Computed values

| formula | symmetry | system | measured | functional | remark | result |
|---|---|---|---|---|---|---|
| CaSc3O2N2 | R-3m, no. 166 | - | - | r²SCAN | - | lowest plasma energy Ep over electric-field directions 1.23 eV; middle principal plasma frequency normalised by the highest 1; solar absorptivity of a planar surface 48 %; luminous transmittance in daylight (10 nm film) 95 %; plasmonic quality factor −ε1/ε2 at 633 nm 1.68; R at 633 nm 50 % |
| 2H-GaP | - | - | GaP (P63mc): band gap 2.19 eV (nanostructure, film, 10 K, photoluminescence excitation) | TASK | - | computed Eg 2.27 eV |
| Ti2O | P42/mnm | - | Ti2O (hexagonal, P-3m1): density 5 g/cm³ (X-ray density) | r²SCAN | - | theoretical density 5.06 g/cc; signed distance to the hull of all other phases (positive above) 59 meV atom⁻¹; cohesion energy 6.00 eV atom⁻¹; DOS(EF) 0.57 per eV per atom |
| SOF2 | P21 | (110) surface | - | r2SCAN+rVV10 | may be polar | surface energy per unit area 0.27 J/m2 |
| LiLuO2 | I41/amd, no. 141 | - | - | HSE | - | E_f -3.02 eV atom⁻¹ |
| Mg8Ti2CO9 | R-3m, no. 166 | - | - | r2SCAN, from the optical spectrum | - | Drude plasma energy ħω_p 2.52 eV |
| GaVO4 | Cmcm, no. 63 | - | - | DD-RSH-CAM with spin-orbit coupling | - | computed Eg 6.31 eV |
| Pb2SnTa4O13 (110) | Cm, no. 8 | - | - | GGA-PBEsol | - | surface energy per unit area 0.96 J/m2 |
| CaHf3B8 | P6/mmm, no. 191 | - | - | DFT-LDA | - | shear elastic modulus 214 GPa; tensile modulus 488 GPa |
| TaF3 | Pm-3m, no. 221 | - | - | r2SCAN+rVV10, from the Fermi surface | - | average plasma frequency 2.91 eV |
| ZnSc9N10 | P4/m, no. 83 | - | - | r²SCAN | the magnetic order is undecided | net spin moment 0.03 μ_B/atom |
| CdV4O11 | C2/m | - | - | HSE | - | computed minimum vertical gap between the valence and conduction bands 3.65 eV |
| Na2ZnSnGe4 | I-42d, no. 122 | - | - | r²SCAN | - | E_f -0.12 eV atom⁻¹ |
| Ca2Y6SbSe7 | P63/mmc | - | - | r²SCAN | - | energy width of the hyperbolic regime 0.00 eV; C* (CIE L*C*h) 4; lightness L* 50; a* 3; b* component in CIE L*a*b* color space 2; lowest plasma energy Ep over electric-field directions 1.92 eV |
| TiVO3 | R-3, no. 148 | - | - | r²SCAN | - | incompressibility 205 GPa |
| La2ThH6 | I4/mmm, no. 139 | - | - | r²SCAN | - | E_f -0.70 eV atom⁻¹ |